Calculated properties

With rev-vdW-DF2, we obtain for triclinic AgNCO in P-1 a volume of 15.2 Å³ per atom.

Calculations on Sc5Hf3C8 in R-3m with GGA-PBEsol yield a volume of 12.3 Å³ per atom.

Calculations on triclinic C20Cl14N4 in P-1 (P = 3 GPa) with PET-OMat-S+D3(BJ) (machine-learned potential) yield a volume of 14.5 Å³ per atom.

With r2SCAN+rVV10, we obtain for orthorhombic Cu2Se3 in Cmcm ((010) plane strained biaxially by +0.8%) a volume of 21.4 Å³ per atom.

Calculations on tetragonal CTe2 in P42/mnm with HSE06+D3 yield a volume of 40.3 Å³ per atom.

With PET-OMat-S+D3(BJ) (machine-learned potential), we obtain for C5N4 in R3c (+1% biaxial strain in the (11-20) plane) a volume of 14.8 Å³ per atom.

With r²SCAN, we obtain for Y4BSeS2 in Imma (Imma order with 62% unlike pairs) a volume of 21.4 Å³ per atom.

With GGA-PBEsol, we obtain for PtAg7 in Fm-3m a volume of 16.3 Å³ per atom.

Calculations on tetragonal Ni2PdLu3 in P4/mmm ((100) plane strained biaxially by +1%) with GGA-PBEsol yield a volume of 18.1 Å³ per atom.

With r²SCAN, we obtain for hexagonal AlHf4C2Se in P-6m2 ((0001) plane strained biaxially by +1.5%) a volume of 16.5 Å³ per atom.

With TM, we obtain for trigonal ZnHg2Sb2 in P3m1 ((0001) plane strained biaxially by -0.5%) a volume of 24.8 Å³ per atom.

Calculations on monoclinic Ti2Al2O7 in C2/c (+0.75% axial strain in the [001] direction) with rigid-ion Morse (force field) yield a volume of 12.1 Å³ per atom.

Calculations on tetragonal Al5Cu2 in I4/mmm ((100) plane strained biaxially by -0.75%) with SevenNet-0 (machine-learned potential) yield a volume of 14.9 Å³ per atom.

Calculations on tetragonal Au4Ge in I4/m with PET-OMAD-S (machine-learned potential) yield a volume of 17.2 Å³ per atom.

Calculations on rhombohedral Hg2Cd2KAs3 in R-3m with GGA-PBEsol yield a volume of 26.2 Å³ per atom.

With MACE-MPA-0+D3(BJ) (machine-learned potential), we obtain for monoclinic HfCu2Cs2Se4 in C2 a volume of 28.2 Å³ per atom.

With GGA-PBEsol, we obtain for HfNiAl in P-62m a volume of 15.2 Å³ per atom.

With r²SCAN, we obtain for MgTi2TaO6 in R3 a volume of 10.6 Å³ per atom.

Calculations on orthorhombic TiZrRb4As4 in I222 with PET-OMat-S (machine-learned potential) yield a volume of 36.7 Å³ per atom.

With GGA-PBEsol, we obtain for MgHfTe2 in P63/mmc a volume of 24.3 Å³ per atom.

Calculations on monoclinic C6H3Cl3 in C2/c ((001) plane strained biaxially by -0.8%) with PET-OMat-S+D3(BJ) (machine-learned potential) yield a volume of 14.4 Å³ per atom.

Calculations on tetragonal Pt5Mn4 in I4/mmm with GGA-PBEsol (remark: not the ground state) yield a volume of 14.4 Å³ per atom.

With GGA-PBEsol, we obtain for monoclinic Fe2V3Nb3 in C2/m a volume of 13.8 Å³ per atom.

Calculations on C7H7ClO4 in P-1 (+3% biaxial strain in the (010) plane) with r2SCAN+D3(BJ) yield a volume of 10.3 Å³ per atom. Experiment gives unstrained C7H7ClO4 (P-1) a volume of 10.36 Å³/atom (120 K, diffraction).

With GGA-PBEsol, we obtain for Co3Ni in I4/mmm a volume of 10.5 Å³ per atom.

With MACE-MPA-0 (machine-learned potential), we obtain for A-type Pu2O3 (+1.2% axial strain in the [11-20] direction) a volume of 14.8 Å³ per atom. In the lab, unstrained Pu2O3 (P-3m1) shows a volume of 15.21 Å³/atom (diffraction).

Calculations on tetragonal Zn2CaSrCl8 in I-4 with PET-OMat-S (machine-learned potential) yield a volume of 25.3 Å³ per atom.

Calculations on tetragonal PbInZn4Hf6 in I4/mmm ((001) plane strained biaxially by +2%) with r²SCAN yield a volume of 19.5 Å³ per atom.

With r²SCAN, we obtain for orthorhombic NiTiSi (-2% axial strain in the [100] direction) a volume of 12.8 Å³ per atom. As measured, unstrained NiTiSi (Pnma) has a volume of 13.19 Å³/atom (diffraction).

Calculations on rhombohedral Ru3TaO8 in R-3 with SevenNet-0 (machine-learned potential) yield a volume of 10.2 Å³ per atom.

Calculations on LaPdPtGe2 in I-4m2 with HSE12 yield a volume of 19.3 Å³ per atom.

Calculations on Hf4Ag3PdCu4 in Cmmm with r²SCAN yield a volume of 16.5 Å³ per atom.